## Bi2TiO5 (P1)
r²SCAN results
net magnetization: 0.00 Bohr magnetons per atom

## Sc2VO5 (P2_1/m)
r2SCAN+U results
calculated lowest direct bandgap: 1.32 eV

## gallium arsenate (GaAsO4) (Imma)
r2SCAN+rVV10 results
mean atomic volume: 10.2 Å³ per atom
observed: GaAsO4 (P3121): volume 13.63 Å³/atom (293 K, diffraction)

## Pb15InTe16 (Im-3m)
revTPSS results
net magnetization: 0.00 Bohr magnetons per atom

## MgIn2SnN4 (Pc)
r²SCAN results
electronic contribution to the dielectric constant from r2SCAN: 6.63

## HfZrAu2 (P4mm)
r²SCAN results
mean atomic volume: 19.6 Å³ per atom

## Cs2CuNbTe4 (Fddd)
HSE06 results
calculated VBM–CBM gap: 1.45 eV

## V3Pd22In7 (Fmmm)
r²SCAN results
max. atomic moment: 1.59 μ_B
J_s: 0.01 T
absolute value of the spin polarization at E_F: 1 %

## Cs2Ga2Te5 (C2/c)
PBEsol results
net magnetization: 0.00 Bohr magnetons per atom

## lutetium arsenate (LuAsO4) (I4_1/amd)
r²SCAN results
E_f: -2.56 eV per atom

## Dy2O2I (P-3m1)
r2SCAN+rVV10 results
remark: 4f moments left out; the magnetic order is undecided
net magnetization: 0.12 Bohr magnetons per atom

## SnGeCl2F4 (Cm)
optB86b-vdW results
volumetric mass density: 4.00 g cm⁻³
energy above the convex hull of competing phases: 62 meV per atom